As measured, SiSeS (phase not stated) has a density of 2.63 g/cm³ (orthorhombic, shock-synthesised). We ran r2SCAN meta-GGA on SiSeS (P4/mbm) and found that its ρ is 3.907 g/cm3, its average distance from each atom to its closest neighbor is 2.441 Å, its unit-cell parameter a is 5.955 Å, its lattice parameter c is 6.671 Å and its average Si-site bond length (8 nearest neighbors) is 2.863 Å.
When Ag3ZrSe4 (Pc) is calculated with r2SCAN meta-GGA (remark: doubtful: it includes the strain energy of another functional's geometry), the formation enthalpy is -0.49 eV per atom.
We ran MACE-MPA-0 (machine-learned potential) on Mg2SnZnO4 (P2/m) (under 8 GPa) and found that its average volume per atom is 11.0 Å3/atom.
We ran r2SCAN meta-GGA on HfNb3Co8Al4 (Pm-3m) and found that its calculated band gap Eg is 0.00 eV.
When Sr4Ga6O12S (I-43m) is calculated with SCAN+rVV10, the formation enthalpy is -2.45 eV per atom.
When BeZnSi2P4 (Aem2) is calculated with WC (remark: doubtful: it includes the strain energy of another functional's geometry), the E − E(I-4 ordering) is 38.94 meV/atom.
We ran rVV10 on NiTa2Cl12 (P-1) and found that its softest optical mode frequency at q = 0 (negative if unstable) is 49.63 cm^-1.
When SnGe3 (P-4m2) is calculated with PET-OMat-S (machine-learned potential), the average volume per atom is 27.0 Å3/atom.
When CdGePAs (I212121) is calculated with r2SCAN meta-GGA, the calculated smallest direct gap is 0.650 eV.
When MgNi2Ga (Fm-3m) is calculated with r2SCAN meta-GGA, the ρ is 7.017 g/cm3, the average distance from each atom to its closest neighbor is 2.533 Å, the unit-cell parameter a is 5.849 Å and the average Ni-site bond length (8 nearest neighbors) is 2.533 Å.
When Rb3CrTe4 (I-43m) (-1% biaxial strain parallel to (001)) is calculated with r2SCAN meta-GGA, the magnetic moment is 0.12 μB/atom.
When InGa4AlN6 (P3) (-1.5% uniaxial strain along [0001]) is calculated with DFT (PBEsol), the calculated band gap Eg is 1.78 eV.
When BaSrHfS4 (Cmmm) (+0.5% biaxial strain parallel to (001)) is calculated with r2SCAN meta-GGA (remark: doubtful), the mh* (harmonic average over directions) is 0.890 m_e.
When CaBe2Ge2-type UCo2P2 is calculated with MACE-MPA-0 (machine-learned potential), the formation enthalpy is -0.83 eV per atom.
We ran HSE06 hybrid DFT on Co2TiSi2 (I4/mmm) and found that its bulk modulus K is 205 GPa.
Experimentally, unstrained Ta2N (phase not stated) has a band gap of 0 eV (metallic, no gap). We ran r2SCAN meta-GGA on Ta2N (P-31m) (-1.2% uniaxial strain along [1-100]) and found that its calculated band gap Eg is 0.00 eV.
When BaPtO3 (Cmcm) is calculated with r2SCAN meta-GGA, the average volume per atom is 13.8 Å3/atom.
We ran HSE06+D3(BJ) on W2Mo2S5Te3 (P3m1) (-1.6% uniaxial strain along [11-20]) and found that its calculated smallest direct gap is 1.051 eV.
When Ta2Cr2AlC3 (P63/mmc) is calculated with MACE-MPA-0 (machine-learned potential) (remark: without LO-TO splitting), the top zone-centre optical mode is 629 cm^-1.
When AuCuIn2Sb4 (P3m1) is calculated with PET-MAD-S 1.6 (machine-learned potential), the average volume per atom is 25.2 Å3/atom.
We ran DFT (PBEsol) on FePt3Cu2 (P4/mmm) and found that its average volume per atom is 13.4 Å3/atom.
We ran MGGAC on Bi2Sn3Sb6 (R3m) and found that its density of states N(E) averaged over approximately EF ± 0.4 eV is 0.324 states/eV per atom.
We ran DFT (PBEsol) on NiVO4 (C2/m) (uniaxial [010] strain of -1.5%) (remark: doubtful) and found that its energy difference ΔE with respect to the unstrained lattice is 1.776 meV/atom and its uniaxial normal stress (compression negative) is -3.385 GPa.
We ran PET-OMat-S (machine-learned potential) on LuNi6Se8 (Fm-3m) and found that its aggregate compressional wave velocity VP is 4.150 km/s, its speed of sound (shear waves, polycrystal) is 1.704 km/s and its θD^el is 198.2 K.
We ran MACE-MPA-0 (machine-learned potential) on α-NbO2 and found that its softest optical mode frequency at q = 0 (negative if unstable) is 68.09 cm^-1.
When C6H14Cl4CoSb2 (P21/c) is calculated with B1WC, the max. atomic spin moment ms is 2.567 Bohr magnetons.
When TaAg3 (Fm-3m) is calculated with r2SCAN meta-GGA, the ρ is 12.28 g/cm3, the average distance from each atom to its closest neighbor is 2.809 Å, the unit-cell parameter a is 6.486 Å and the average Ag-site bond length (12 nearest neighbors) is 2.954 Å.
We ran MACE-MPA-0 (machine-learned potential) on W2CoAg (Pmm2) (under 4 GPa) and found that its average volume per atom is 14.6 Å3/atom.
We ran DFT (PBEsol) on KMoOsO6 (P312) (remark: doubtful) and found that its 589 nm reflectivity is 10.30 %, its RI at 589 nm is 1.849, its optical extinction coefficient at a wavelength of 589 nm is 0.358, its RI at 193 nm is 2.169 and its optical extinction coefficient at a wavelength of 193 nm is 0.685.
When CrRhPd6 (P4/mmm) (-3% biaxial strain in the (110) plane, other dimensions held) is calculated with r2SCAN meta-GGA (remark: doubtful), the average distance from each atom to its closest neighbor is 2.671 Å, the minimum distance from Pd to its nearest neighbors is 2.658 Å and the longest center-to-vertex distance in the Pd coordination polyhedron is 2.720 Å.
We ran DFT (PBEsol) on cubic perovskite BaBiO3 (under 1.5 GPa) (remark: doubtful: the cells may differ in a second way, such as a distortion that only some of them made, so their differences needn't come from the stated change) and found that its density of states N(E) averaged over approximately EF ± 0.4 eV is 0.144 states/eV per atom.
In the lab, USb2 (P4/nmm) shows a volume of 26.59 Å³/atom (diffraction). When USb2 (P4/nmm) is calculated with HSE06 hybrid DFT, the average volume per atom is 27.5 Å3/atom.